Calculated properties

crystal, symmetry, case, lab value, method, remark, result
Hg3SeTe2, P-3m1, pressurized to 1 GPa, -, GGA-PBE, -, volume 27 Å³ per atom
zinc-blende InSb, F-43m, +2.4% uniaxial strain along [111], -, GGA-PBE, -, "energy relative to the unstrained cell 4.013 meV/atom; uniaxial stress, positive in tension 1.484 GPa"
ordered AlSe0.75S0.25, P3m1, -, -, PBE+D3, -, bulk modulus 31 GPa
ordered CsAl0.5Ga0.5S2, C2, -, -, MS2, -, calculated smallest direct gap 3.776 eV
CGe5Si6, Cm, -, -, SevenNet-0 (machine-learned potential), -, energy of formation 0.1 eV per atom
hexagonal perovskite Cl3CsMg, -, "ε_[0001] = +0.75%, uniaxial", unstrained Cl3CsMg (P63/mmc): band gap = 8.5 eV, r²SCAN+rVV10, -, calculated smallest direct gap 6.134 eV
InKOSe, Pmm2, -, -, DFT-LDA, -, density of states within about 0.2 eV of the Fermi level 0.179 states/eV per atom; mean Fermi velocity 3.381 10⁵ m/s
intermetallic MnBi, P6_3/mmc, ε_biax = -2.25% in the (11-20) plane, "MnBi (P63/mmc): ordered moment = 3.9 μB (for Mn, at 5 K, by neutron diffraction, on a single crystal)", revTPSS, -, density of states within about 0.2 eV of the Fermi level 0.502 states/eV per atom; mean Fermi velocity 5.348 10⁵ m/s; spin polarisation near the Fermi level 0.77 %; largest spin moment on one atom 3.336 μB
ordered Al0.5In0.5N, P4/mmm, in the unit cell of ScInN2, -, GGA-PBE, -, mean distance to the nearest neighbour 2.302 Å; mean distance from the Al site to its 6 nearest neighbours 2.311 Å
Cu3GeO6Sn2, Pmm2, pressurized to 6 GPa, -, DFT-LDA, -, net moment 0.2 μB per atom
MnP-type AsFe, -, ε_biax = -1.5% in the (100) plane, -, GGA-PBEsol, doubtful, density of states within about 0.2 eV of the Fermi level 0.302 states/eV per atom
ordered LuIn0.5Ga0.5O3, P-6m2, -, -, SevenNet-0 (machine-learned potential), -, elastic constant C44 75.51 GPa
PtSSe, P-3m1, P-3m1 atomic arrangement with 12% mixed pairs, -, PBE+D3(BJ), -, density 9.173 g/cm³; mean distance to the nearest neighbour 2.462 Å; lattice constant a 3.674 Å; lattice constant c 18.96 Å
KLiCu2Br6, I-4m2, at 1.5 GPa, -, PET-OMat-S (machine-learned potential), -, volume 26 Å³ per atom
tungsten zirconium carbide WZrC2, P3m1, -, -, GGA-PBEsol, -, energy of formation 0.0 eV per atom
nickel oxide NiO, R-3m, "ε_[0001] = -1.2%, uniaxial", -, revPBE, -, net moment 0.0 μB per atom